| Compound | Space group | System | Theory | Remark | Result | experiment |
|---|---|---|---|---|---|---|
| Si5C2Ge3 | R3m, #160 | H_i⁰, 30-atom simulation cell | rev-vdW-DF2 | - | mean density of states in a window of roughly ±0.4 eV centred on E_F 0.141 states/eV per atom | - |
| dhcp Al | - | - | AM05 | - | mean density of states in a window of roughly ±0.4 eV centred on E_F 0.414 states/eV per atom | - |
| RuCoPd2Si8 | R-3m, #166 | - | DFT (PBEsol) | - | mean density of states in a window of roughly ±0.4 eV centred on E_F 0.297 states/eV per atom | - |
| AgCuAs2Te2 | Pmn2_1, #31 | - | AM05 | - | mean density of states in a window of roughly ±0.4 eV centred on E_F 0.240 states/eV per atom | - |
| CsMn2P2 | I4/mmm, #139 | - | DFT (PBE) | - | mean density of states in a window of roughly ±0.4 eV centred on E_F 0.656 states/eV per atom; spin polarization near the Fermi level -60.72 %; largest atomic spin magnetic moment 1.716 μ_B | ordered moment = 2.94 μB (for Mn, 3.5 K, neutron powder diffraction) |
| 6R-CaSi2 | R-3m | Al substituting for Si (site 1 of 2), 1 in 16 | DFT (r2SCAN) | - | mean density of states in a window of roughly ±0.4 eV centred on E_F 0.146 states/eV per atom | - |
| PdSi | P213 | Sn substituting for Si, 1 in 16 | PBEsol+SOC | - | mean density of states in a window of roughly ±0.4 eV centred on E_F 0.380 states/eV per atom | - |
| rocksalt SiC | Fm-3m, #225 | Al_Si, with 12.5% aluminum | DFT-LDA | - | mean density of states in a window of roughly ±0.4 eV centred on E_F 0.193 states/eV per atom | - |
| Ti8C5 | R-3m | neutral C vacancy (site 3 of 3), 26-atom cell | DFT (r2SCAN) | - | mean density of states in a window of roughly ±0.4 eV centred on E_F 0.557 states/eV per atom | - |
| Ti4HgPbC2 | P-6m2, #187 | - | DFT (PBEsol) | - | mean density of states in a window of roughly ±0.4 eV centred on E_F 0.503 states/eV per atom | - |
| HfZrC | Pmn2_1, #31 | W_Hf, substituted fraction x = 1/8 | DFT-LDA | - | mean density of states in a window of roughly ±0.4 eV centred on E_F 0.599 states/eV per atom | - |
| NbS2 | - | V_S⁰ in a sheet, 36-atom simulation cell | DFT (PBEsol) | doubtful: the average over energy may be far from the value at the Fermi level itself, and can even change the other way | mean density of states in a window of roughly ±0.4 eV centred on E_F 0.542 states/eV per atom | - |